DFT results

| Formula | Space group | System | Theory | Remark | Result | experiment |
|---|---|---|---|---|---|---|
| In4TeSe2S | #156 | - | PBE+D3(BJ) | doubtful: the gap is so narrow that the bands may be inverted | electron effective mass 0.06 m_e | - |
| CeLaTe6 | - | sheet, -0.5% biaxial strain in its plane | PBEsol | - | work function 4.71 eV | - |
| Ni3Si2 | #187 | - | AM05 | - | formation energy -0.54 eV/atom | Ni3Si2 (Cmc21): formation enthalpy -55.5 kcal/mol (298 K) |
| Sn3SiO8 | Immm | +1.5% biaxial strain in the (001) plane | PBE | - | volume 11.9 Å³/atom | - |
| RhCuAl4 | Cmmm | at 15 GPa | vdW-DF-C09 | - | volume 14.9 Å³/atom | - |
| Be2Si | Fm-3m | +1% biaxial strain in the (001) plane, other dimensions held | PBEsol | - | mean distance to the nearest neighbour 2.292 Å; shortest distance from Si to its first shell of neighbours 2.292 Å; longest distance from Si to its first shell of neighbours 2.292 Å | - |
| TiAlC2 | #123 | - | rev-vdW-DF2 | - | formation energy -0.17 eV/atom | - |
| Hf3V2Se8Te2 | P3m1 | - | LDA | - | density of states within about 0.4 eV of the Fermi level 0.527 states/eV per atom; spin polarisation near the Fermi level 44.99 %; largest spin moment on one atom 1.196 μB | - |
| PbCl2 | - | sheet | LDA | - | mean in-plane Young's modulus of the sheet 14.67 N/m | - |
| HfWO4 | #31 | (001)-plane biaxial strain: +1.2% | PBE | - | volume 12.3 Å³/atom | - |
| In6GaAlP8 | Pm | - | PBE0@PBE | - | calculated band gap 2.21 eV | - |
| In2AlP2As | #119 | - | PBEsol | - | hole mass (harmonic mean over directions) 0.157 m_e; shear modulus (Hill average) 33.46 GPa; Young's modulus (Hill average) 86.40 GPa; elastic constant C11 122.4 GPa; elastic constant C12 32.18 GPa | - |
| Ti3Al | P63/mmc | - | r²SCAN | - | lowest optical phonon at the zone centre (negative if imaginary) 155.2 cm⁻¹ | - |
| MnCoNi2 | #47 | ε_[001] = +1%, uniaxial | PBEsol | - | magnetic moment 0.00 μB/atom | - |
| ordered In0.5Al1.5O3 | #146 | (10-10)-plane biaxial strain: +1.5% | PBE | doubtful | hole mass (harmonic mean over directions) 1.716 m_e | - |
| LaLuO3 | #156 | - | GW (G0W0@PBE) | doubtful | calculated band gap 4.69 eV | LaLuO3 (Pnma): optical gap 5.6 eV (at an unstated temperature, on a single crystal) |